GaTe (R-3m), sheet, 1 layer
functional: HISS
calculated band gap: 2.39 eV
observed: GaTe (C2/m): band gap = 1.67 eV (nanostructure, 4 layers, room-temperature photoluminescence peak)